DFT results

Crystal & Space group & Case & Method & Calculated lowest direct band-gap energy E_dir [eV] & expt. \\
\hline
WMoO6 & Cmmm, #65 & 15 GPa & PW91 & 0.303 & - \\
ZrGe2SiO8 & C2, #5 & +1.5% (001) biaxial strain & HSE06@PBE & 6.304 & - \\
K2NaAlF6 & Fm-3m, #225 & +2% (111) biaxial strain & GGA-PBEsol & 6.848 & - \\
GaBNP & P-6m2, #187 & - & HSE06@PBE & 1.559 & - \\
antifluorite K2Se & - & - & GW (G0W0 from PBE) & 3.825 & - \\
KRbSn2I6 & P4/mmm, #123 & - & HSE & 0.960 & - \\
w-BN & P63mc, #186 & +1.6% (11-20) biaxial strain & GGA-PBEsol & 7.940 & BN (hexagonal (layered), P63/mmc): smallest direct gap = 6.42 eV (film, 300 K, photocurrent excitation spectroscopy) \\
MgGeN2 & P3m1, #156 & - & DFT-LDA & 0.198 & MgGeN2 (Pna21): band gap = 4.28 eV (film, optical transmittance) \\
AlN & P-6m2, #187 & - & rSCAN & 2.301 & AlN (F-43m): smallest direct gap = 5.93 eV (film, spectroscopic ellipsometry) \\
InGaSeTe & R3m & +1.5% biaxial strain in the (0001) plane & DFT-LDA & 0.229 & - \\
zinc blende CdTe & - & -3% (001) biaxial strain & PBE0 & 2.032 & unstrained CdTe (cubic, F-43m): band gap = 1.45 eV \\
HfPtSe2Te2 & - & nanosheet & r²SCAN & 0.808 & - \\
orthorhombic Ta3N5 & - & -3.6% (001) biaxial strain & GGA-PBE & 1.505 & - \\
K2HF & P4/mmm, #123 & - & GW (G0W0 from PBE) & 7.207 & - \\
Ge2Bi2SeTe4 & Cm, #8 & - & RPBE & 0.300 & - \\
Ga3AlP2Sb2 & Amm2, #38 & - & revPBE & 0.168 & - \\
RbYCdN2 & P222, #16 & +2.4% (100) biaxial strain & GGA-PBEsol & 0.278 & - \\
Sn4S5Se3 & P3m1, #156 & - & B3LYP & 1.772 & SnS1.25Se0.75 (alloy, P-3m1): optical gap = 1.71 eV (300 K, piezoreflectance) \\
antifluorite Rb2S & Fm-3m & - & GW (G0W0 from LDA) & 4.031 & - \\
InGa3Se3S & P3m1 & +0.5% uniaxial strain along [0001] & r2SCAN+rVV10 & 1.363 & - \\
Mg3Zn5O8 & Imm2 & +1.5% biaxial strain in the (010) plane & HSE06@PBE & 3.195 & - \\
Zn8S5Se3 & P3m1, #156 & +2% (0001) biaxial strain & optB88-vdW & 1.356 & - \\
ScGe2SbTe5 & P3m1 & +1.6% uniaxial strain along [1-100] & GLLB-SC & 0.658 & - \\
In2PBr & R3m, #160 & - & GW (G0W0 from PBEsol) & 1.737 & - \\